| Compound | Symmetry | System | Theory | Remark | Result | measured |
|---|---|---|---|---|---|---|
| ordered Ge0.25Si0.75 | #115 | - | DFT (LDA) | - | computed band gap 0.35 eV | - |
| CsRbCa2Sb2 | P4mm | - | DFT (LDA) | - | average volume per atom 38.7 Å³ per atom | - |
| Ca3WO6 | #12 | uniaxially strained by -3% along [100] | N12-SX | - | computed band gap 4.81 eV | unstrained Ca3WO6 (P21/c): band gap 3.6 eV (powder, diffuse reflectance) |
| V2ZrS5Te | #156 | constrained to the V2MoS5Te lattice | rVV10 | - | DOS near E_F (about ±0.2 eV) 0.495 states/eV per atom; spin polarization near E_F -39.08 %; highest spin magnetic moment among all atomic sites 0.753 Bohr magnetons | - |
| Fe5Sn | P-3m1 | - | PET-OMat-S (machine-learned potential) | - | ΔE_f 0.05 eV atom⁻¹ | - |
| ordered LaBr2I0.5Cl0.5 | #38 | - | hybrid DFT (HSE06) | doubtful: it relaxed to a cell whose proportions differ from the given one's by over 8% | ΔE_f -2.26 eV atom⁻¹ | - |
| ScSe | #187 | - | DFT (r2SCAN) | - | length of lattice vector a 3.666 angstrom; lattice constant c 3.547 angstrom; volumetric mass density 4.986 g/cm^3; average distance from each atom to its closest neighbor 2.761 angstrom | - |
| KGaS2 | #140 | - | MS-PBEl | doubtful | m_e* 0.46 mₑ | - |
| ZnSiAs2 | #160 | pressure: 4.5 GPa | DFT-PBEsol | - | DOS near E_F (about ±0.2 eV) 0.147 states/eV per atom | - |
| ordered CdSnAsP0.5Sb0.5 | #5 | - | optB88-vdW | - | ΔE_f -0.07 eV atom⁻¹ | - |
| WAlO4 | #65 | - | MACE-MPA-0 (machine-learned potential) | doubtful: it relaxed to a cell whose proportions differ from the given one's by over 8% | average volume per atom 10.6 Å³ per atom | WAlO4 (C2/m): volume 9.78 Å³/atom (diffraction) |
| AgAl | #38 | - | DFT-PBEsol | - | average volume per atom 17.5 Å³ per atom | AgAl (R-3m): volume 17.18 Å³/atom (diffraction) |
| ordered Sn0.375Si0.625 | #160 | pressure: 2 GPa | MACE-MPA-0 (machine-learned potential) | - | lowest zone-center optical phonon frequency (negative if imaginary) 48.51 cm^-1 | - |
| Sc4SnO8 | C2/m | - | DFT (r2SCAN) | - | ΔE_f -3.31 eV atom⁻¹ | - |
| ZnHfF6 | #148 | - | PET-MAD-S 1.6 (machine-learned potential) | - | arithmetic mean of the Voigt and Reuss shear moduli 20.70 GPa; VRH Young's modulus 42.11 GPa; C11 37.35 GPa; C12 -16.89 GPa; C13 16.55 GPa; C33 70.15 GPa | - |
| V6PtAl | #200 | - | DFT-PBEsol | - | bulk modulus B 208 GPa | - |
| Mg2AgGaTe4 | I-42m | - | DFT (LDA) | - | hole effective mass m_h* harmonically averaged over directions 0.285 mₑ; arithmetic mean of the Voigt and Reuss shear moduli 14.66 GPa; VRH Young's modulus 39.71 GPa; C11 57.85 GPa; C12 40.24 GPa | - |
| NaBaYWO6 | #216 | - | vdW-DF2 | - | ΔE_f -3.09 eV atom⁻¹ | - |
| ordered Sn0.5Ge2.5C | #35 | - | DFT (LDA) | - | ΔE_f 0.61 eV atom⁻¹ | - |
| ZrRuFeGe | F-43m | - | DFT-PBEsol | - | bulk modulus B 216 GPa | - |
| ordered Cd0.6Zn0.4Se0.6S0.2Te0.2 | #8 | uniaxially strained by -1% along [010] | Stillinger-Weber (force field) | - | average volume per atom 26.0 Å³ per atom | - |
| GaAl2P3 | Immm | - | HSE03 | without LO-TO splitting | highest Γ-point phonon frequency 298 cm^-1 | - |
| ZrAu | #129 | - | DFT (r2SCAN) | - | average volume per atom 19.9 Å³ per atom | - |
| K2RhO2F | #164 | - | DFT-PBEsol | - | average volume per atom 13.7 Å³ per atom | - |
| Fe3RuSi4 | #229 | - | DFT-PBEsol | - | S-wave velocity of the polycrystalline material 3.985 km/s; Debye temperature from elastic constants 599.0 K | - |
| ordered Cs0.25Rb0.5K0.25H | #65 | - | hybrid DFT (HSE06) | - | computed band gap 3.54 eV | - |
| Rb2SCl6 | #225 | uniaxially strained by +0.5% along [111] | TASK | - | computed lowest direct bandgap 2.867 eV | - |
| In2Si2S3O3 | #1 | uniaxially strained by -2% along [001] | B3PW91 | - | computed band gap 3.02 eV | - |
| AgZnCl3 | Cmc21 | - | rVV10 | - | average volume per atom 24.4 Å³ per atom | - |
| chalcopyrite MgSiP2 | - | - | DFT (r2SCAN) | - | lowest zone-center optical phonon frequency (negative if imaginary) 132.5 cm^-1; direction-averaged lattice contribution to the thermal conductivity at 300 K 26.29 W/m-K; κ_L (⊥ c, 300 K) 26.41 W/m-K; phonon thermal conductivity along the c-axis at 300 K 26.04 W/m-K; average lattice thermal conductivity of the isotopically pure crystal at 300 K 26.90 W/m-K | - |
| LaAu2Zn2 | #69 | - | DFT (r2SCAN) | - | DOS near E_F (about ±0.4 eV) 0.546 states/eV per atom | - |
| NaLa2TaS6 | #146 | - | hybrid DFT (HSE06) | - | computed band gap 2.56 eV | - |